DFT results

AsB2Sb (#115), under biaxial strain of -0.75% in the (001) plane
functional: DFT-LDA
calculated minimum direct band gap: 0.918 eV

Li3Sb (Fm-3m)
functional: GW (G0W0@PBE)
calculated minimum direct band gap: 3.129 eV
experimental value: Li3Sb (Fm-3m): smallest direct gap 3.1 eV (film, optical)

zinc-blende GaSb (F-43m)
functional: GGA-PBE
remark: doubtful: the gap is so narrow that the bands may be crossed or inverted
calculated minimum direct band gap: 0.053 eV
experimental value: band gap 0.7 eV (cubic, 300 K)

vacancy-ordered double perovskite cesium hexaiodotellurate
functional: HSE06@PBE
calculated minimum direct band gap: 2.251 eV